Computed values

Zr2InN (space group P63/mmc), -0.75% biaxial strain in the (0001) plane by DFT (PBEsol) => mean atomic volume 16.9 Å³ per atom
BiYS3 (space group P21/m) by DFT (PBEsol) => GH 28.01 GPa, Young's modulus (Voigt–Reuss–Hill average) 73.09 GPa, maximum zone-centre phonon frequency ω_max of the modelled cell 310.0 cm-1, ν (Hill average) 0.305, polycrystalline longitudinal elastic wave velocity vl 4.218 km s⁻¹, S-wave velocity of the polycrystalline material 2.235 km s⁻¹
Cs4SiGeS6 (space group Cm), at 4 GPa by DFT (r2SCAN) => mean atomic volume 29.0 Å³ per atom
LaAg2Pt3 (space group Cmmm), on the lattice of LaRh2Pt3 by DFT (PBEsol) => calculated bandgap 0.00 eV
zinc blende CdS, [001], [110] shear strain component = +6.75% by DFT (r2SCAN) => calculated smallest direct gap 1.385 eV [experiment: unstrained CdS (zincblende, F-43m): band gap = 2.4 eV (300 K, direct)]
Au2Ca2PSb (space group P3m1), at a pressure of 1 GPa by hybrid DFT (HSE06) => calculated bandgap 0.00 eV
Ni4SrO8 (space group R-3m) by DFT (r2SCAN) => heat of formation -1.38 eV atom⁻¹
GdNi2 (space group Fd-3m) by MS-B86bl => DOS near EF (about ±0.2 eV) 0.456 states/eV per atom, largest single-site spin moment (m_max) 6.872 Bohr magnetons
ordered VTe1.75Se0.25 (space group P3m1) by r2SCAN+D3(BJ) => spin polarization near the Fermi level 53.46 %, largest single-site spin moment (m_max) 1.585 Bohr magnetons
Ga2Co (space group P4/mmm), +2% (110) biaxial strain by DFT (r2SCAN) => mean atomic volume 14.9 Å³ per atom
Ag2KFrTe2 (space group P-3m1) by PET-MAD-S 1.6 (machine-learned potential) => GH 13.38 GPa, Young's modulus (Voigt–Reuss–Hill average) 33.78 GPa, single-crystal elastic constant C11 57.46 GPa, single-crystal elastic constant C12 24.84 GPa, single-crystal elastic constant C13 10.44 GPa, single-crystal elastic constant C33 27.34 GPa
CdSO4 (space group Pmn21), fixed MgSO4 cell by hybrid DFT (HSE06) => calculated smallest direct gap 6.008 eV
ZnHg3S3Se (space group P3m1) by MACE-MPA-0 (machine-learned potential) => incompressibility 47 GPa
ordered AlP0.6Sb0.4 (space group I-4m2) by DFT (PBEsol) => lowest zone-center optical phonon frequency (negative if imaginary) 50.35 cm-1
Hf2ZrTaN4 (space group Pmm2) by PET-MAD-S 1.6 (machine-learned potential) => lowest zone-center optical phonon frequency (negative if imaginary) 127.1 cm-1
Ga3NP2 (space group Imm2) by PET-OMAD-S (machine-learned potential) => incompressibility 101 GPa
Mg6CdS7 (space group R3m) by r2SCAN+rVV10 => hole effective mass (harmonic mean over directions) 0.668 m_0
AgICl6 (space group Fm-3m) by DFT (LDA) => lowest zone-center optical phonon frequency (negative if imaginary) -52.68 cm-1
A15 V3Ga (space group Pm-3n) by optPBE-vdW (remark: without LO-TO splitting) => highest optical phonon frequency at Γ 250 cm-1
Mg2OS (space group Pmmn), -0.8% biaxial strain in the (001) plane by DFT (r2SCAN) => maximum first-shell S–neighbour separation r_max 2.802 angstrom, out-of-plane strain normal to (001) 0.522 %
B3PAsSb (space group P3m1), -0.75% (0001) biaxial strain by r2SCAN0 => calculated bandgap 1.79 eV
HfMoS3Te (space group P3m1), at 0.5 GPa by rVV10 => mean atomic volume 21.7 Å³ per atom
CuAuV4C2 (space group P-6m2) by HISS => calculated bandgap 0.00 eV
Cr2SrC2 (space group I4/mmm), -1% (001) biaxial strain by hybrid DFT (HSE06) (remark: doubtful; without LO-TO splitting) => highest optical phonon frequency at Γ 586 cm-1
RhNaS2 (space group P-3m1), uniaxial strain ∥ [11-20]: -1% by DFT (PBEsol) (remark: doubtful) => low-frequency dielectric constant 13.9
NiNb5 (space group P4/mmm) by SevenNet-l3i5 (machine-learned potential) => GH 33.01 GPa, Young's modulus (Voigt–Reuss–Hill average) 93.00 GPa, single-crystal elastic constant C11 231.0 GPa, single-crystal elastic constant C12 141.6 GPa, single-crystal elastic constant C13 146.2 GPa, single-crystal elastic constant C33 201.0 GPa
PbCsBr3 (space group I4/mcm), +1.6% (110) biaxial strain by DFT (LDA) => mean atomic volume 37.7 Å³ per atom [experiment: unstrained PbCsBr3 (Pnma): volume = 39.83 Å³/atom (diffraction)]
Zr6N (space group P-31m) by HSE12s => calculated bandgap 0.00 eV
SnInCu2Ba (space group I-4m2) by DFT (r2SCAN) => out-of-plane (c-axis) ρλ product 25.40 10⁻¹⁶ Ω m²
TaHf3C2N2 (space group Cmmm) by LAK (remark: doubtful: it includes the strain energy of another functional's geometry) => heat of formation -1.32 eV atom⁻¹
PbOsVLi (space group F-43m) by DFT (PBEsol) => GH 28.03 GPa, Young's modulus (Voigt–Reuss–Hill average) 79.50 GPa, single-crystal elastic constant C11 203.9 GPa, single-crystal elastic constant C12 140.4 GPa, single-crystal elastic constant C44 25.81 GPa
MnSr2O3 (space group Immm) by MS1 (remark: doubtful: it includes the strain energy of another functional's geometry) => heat of formation -2.53 eV atom⁻¹